Calculated properties

AlGaSb2 (space group P3m1), (11-20) facet, 11.0-Å-thick slab | BLYP+D3 | calculated bandgap energy 0.89 eV
SnPbTe2 (space group P4/mmm), (110) facet, 9.6-Å-thick slab | hybrid DFT (HSE06) | calculated bandgap energy 0.74 eV
bcc cobalt | DFT-PBE | calculated bandgap energy 0.00 eV [measured: Co (P63/mmc): band gap = 0 eV (a metal, no gap)]
Sn3SSe5 (space group Cm), sheet, 2-layer-thick film | r2SCAN+D3(BJ) | calculated bandgap energy 1.07 eV [measured: bulk Sn3SSe5 (alloy, P-3m1): optical gap = 1.41 eV (300 K, piezoreflectance)]
NaKRb2S6 (space group Cm) | DFT-PBEsol | calculated bandgap energy 1.30 eV
AlInPSb (space group R3m), (11-20) facet, 8.6-Å-thick slab | DFT-PBE | calculated bandgap energy 1.11 eV
NbTa3N4O4 (space group P1) | HSE06@PBE | calculated bandgap energy 3.20 eV
ScPdZnAl (space group F-43m), (110) surface, 6.8 Å film | DFT (LDA) | calculated bandgap energy 0.00 eV